With r²SCAN, we obtain for Ge₅Mn₆SbZr (space group P6̄m2) a V/N of 14.8 Å3/atom.

Calculations on TiRu4Si3 (space group Pmmm) with r²SCAN yield a V/N of 12.8 Å3/atom.

With r2SCAN+rVV10, we obtain for C₁₈H₁₅Br₂Sb (space group Fdd2) a V/N of 11.7 Å3/atom.

With r2SCAN+rVV10, we obtain for C₂₄H₃₂Cl₂N₈O₂Pt (space group P1̄) a V/N of 9.7 Å3/atom.

Calculations on Li₄Pu₃ScSe₈ (space group R3̄m) with r²SCAN yield a V/N of 23.5 Å3/atom.

With r²SCAN, we obtain for CaLaRh₄Sn₂ (space group P6̄m2) a V/N of 20.5 Å3/atom.

Calculations on Ge₂Pd₁₃ (space group P1̄) with r²SCAN yield a V/N of 14.9 Å3/atom.

With r2SCAN+rVV10, we obtain for AsS₂Te₃Y₆ (space group C2/m) a V/N of 25.4 Å3/atom.

With r2SCAN+rVV10, we obtain for FrTlO (space group C2/m) a V/N of 28.7 Å3/atom.

Calculations on Ca2MgIr2Al (space group Ibam) with r²SCAN yield a V/N of 20.7 Å3/atom.

Calculations on Ag₂Pd₃Y₃ (space group P6₃/mcm) with r²SCAN yield a V/N of 21.5 Å3/atom.

With r2SCAN+rVV10, we obtain for In₃Te (space group P6₃/mmc) a V/N of 28.7 Å3/atom.

Calculations on C₂H₆N₂O₂ (space group P2₁/c) with r2SCAN+rVV10 yield a V/N of 8.2 Å3/atom. Experiment gives it a volume of 8.68 Å³/atom (110 K, diffraction).

With r²SCAN, we obtain for AcNOYb (space group Pca2₁) a V/N of 20.4 Å3/atom.

With r²SCAN, we obtain for Sr6MgIn5 (space group Immm) a V/N of 33.8 Å3/atom.

Calculations on C₁₆H₁₄Br₂N₂ (space group P2₁/c) with r2SCAN+rVV10 yield a V/N of 10.4 Å3/atom.

Calculations on PoS₂V (space group C2/m) with r2SCAN+rVV10 yield a V/N of 23.4 Å3/atom.

With r²SCAN, we obtain for AuCuInPt (space group I4̄m2) a V/N of 16.1 Å3/atom.

Calculations on C₂H₆SeSCl₂ (space group P2₁) with r2SCAN+rVV10 yield a V/N of 13.8 Å3/atom. Experimentally, it has a volume of 13.97 Å³/atom (100 K, diffraction).

With r²SCAN, we obtain for MgRhTe (space group F4̄3m) a V/N of 20.0 Å3/atom.

Calculations on Ba2Mg6Zn (space group C2/m) with r²SCAN yield a V/N of 29.6 Å3/atom.

Calculations on Co₃NiV₂ (space group Cmmm) with r²SCAN yield a V/N of 11.1 Å3/atom.

With r²SCAN, we obtain for CGaNV₃ (space group P3̄m1) a V/N of 10.9 Å3/atom.

With r²SCAN, we obtain for AuBa₃Pd (space group Amm2) a V/N of 39.9 Å3/atom.